Simulation summary

SiGe3C4 (P-43m), uniaxial ε_[001] = +2%, ε⊥ = 0 | AM05 | electron effective mass m*: 0.39 m0
Nb2WVO8 (niobium tungsten vanadium oxide) (C2/m) | revPBE (remark: not the ground state) | total magnetic moment per atom: 0.2 μ_B/atom
TiGe3O8 (C2/m), -1% biaxial strain in the (010) plane | PBEsol | directional harmonic mean hole mass ⟨1/mh*⟩⁻¹: 1.392 m0 | strain energy: 2.527 meV/atom | mean biaxial stress (tension positive): -3.827 GPa
thallium indium selenide (I4/mcm) | PET-OMat-S (machine-learned potential) | single-crystal elastic constant C44: 6.06 GPa | Poisson's ratio (Voigt–Reuss–Hill average): 0.320 | polycrystalline P-wave velocity: 2.261 km/s | transverse acoustic velocity vT in polycrystalline form: 1.164 km/s | Debye temperature derived from elastic moduli: 125.1 K [measured: C44 11.88 GPa (single crystal, ultrasonic pulse-echo overlap)]
NaW7 intermetallic (P-4m2), -3% (110) biaxial strain | PBE | cell length a: 5.093 Å | unit cell dimension c: 4.987 Å | crystal density: 16.85 g cm⁻³ | mean nearest-neighbour distance: 2.583 Å | min. Na–1NN distance: 2.493 Å | longest Na–neighbour distance in the first coordination sphere: 3.173 Å
B2 RuSc (Pm-3m) | RPBE | average DOS within approximately ±0.2 eV of the Fermi level: 0.967 states/eV per atom | Fermi-surface average of vF: 5.017 10⁵ m/s
Al3B3N4As2 (P3m1) | rev-vdW-DF2 | average DOS within approximately ±0.4 eV of the Fermi level: 0.127 states/eV per atom
WZrTe4 (tungsten zirconium telluride) (P2_1/m), lattice parameters set to WMoTe4 values | PBE+D3(BJ) | average DOS within approximately ±0.4 eV of the Fermi level: 0.400 states/eV per atom
GeSiO4 (Imm2) | r2SCAN | electron effective mass m*: 0.59 m0
YAlN2 (yttrium aluminum nitride) (R3m) | PBE | crystal density: 4.142 g cm⁻³ | mean nearest-neighbour distance: 2.002 Å | cell length a: 3.412 Å | unit cell dimension c: 17.17 Å | average distance from the Y site to its 4 nearest neighbors: 2.212 Å
Sr2HfZrO6 (strontium hafnium zirconium oxide) (P4/mmm) | PBE | computed electronic band gap: 3.5 eV
BiInCs2BrCl5 (I4mm) | PBE | cell length a: 8.126 Å | unit cell dimension c: 11.84 Å | crystal density: 3.596 g cm⁻³ | mean nearest-neighbour distance: 2.986 Å
thallium bismuth disulfide (R-3m), at a pressure of 1 GPa | GLLB-SC | computed direct band gap: 1.140 eV [measured: TlBiS2 (R-3m) at ambient pressure: band gap 0.4 eV]
AgCuO (silver copper oxide) (Cmcm), -3% (100) biaxial strain | PET-OMat-S (machine-learned potential) | strain energy: 5.477 meV/atom | mean biaxial stress (tension positive): -2.241 GPa
R-diniobium pentoxide, [100] axis strained uniaxially by +2% | PBEsol | directional harmonic mean hole mass ⟨1/mh*⟩⁻¹: 1.953 m0 | strain energy: 3.206 meV/atom | uniaxial stress σ (positive in tension): 3.803 GPa
RbLiNb2Se6 (rubidium lithium niobium selenide) (R32) | PET-MAD-S 1.6 (machine-learned potential) | E_form: -0.9 eV atom⁻¹